Simulation summary

| Formula | Symmetry | Functional | Average volume per atom [Å³ per atom] | measured |
|---|---|---|---|---|
| MgGeN2 | R3m | PW91 | 12.6 | - |
| Al12P6As3BiSb2 | P1, no. 1 | PBEsol | 23.2 | - |
| rhombohedral GeTe | - | PBEsol | 27.0 | GeTe (Fm-3m): volume = 27.16 Å³/atom (diffraction) |
| YMn4Sn8 | I4/mmm, no. 139 | PBE | 22.0 | - |